Task: estimate the LDA result for Zn$_2$HgTe$_3$ [I2$_1$2$_1$2$_1$].
Answer: V/N 26.4 Å³ per atom

When CuAlSe2 (I-42d) is measured, the volume is 21.54 Å³/atom (diffraction).
Q: What does PBEsol give for CuAlSe$_2$ [P4$_2$/m]?
A: The V/N is 24.8 Å³ per atom.

Task: estimate the PET-OMAD-S+D3(BJ) (machine-learned potential) result for BeTe [F$\bar{4}$3m].
Answer: V/N 21.3 Å³ per atom

Q: What does MS0 give for Li$_4$Sr$_3$SnSiN$_6$ [Cm]?
A: The V/N is 13.3 Å³ per atom.

Task: estimate the MS-PBEl result for Sn$_8$PbGe [P4/m].
Answer: V/N 26.4 Å³ per atom

Task: estimate the r2SCAN+rVV10 result for VGa [Cmcm].
Answer: V/N 13.8 Å³ per atom

In the lab, unstrained SnPS3 (P21/c) shows a volume of 22.66 Å³/atom (diffraction).
Q: What does rVV10 give for SnPS$_3$ [R$\bar{3}$] (uniaxial strain ε = -3% along [11$\bar{2}$0])?
A: The V/N is 24.6 Å³ per atom.

Q: What does HSE06 give for Ta$_5$W [P$\bar{3}$m1] (under 4 GPa)?
A: The V/N is 17.4 Å³ per atom.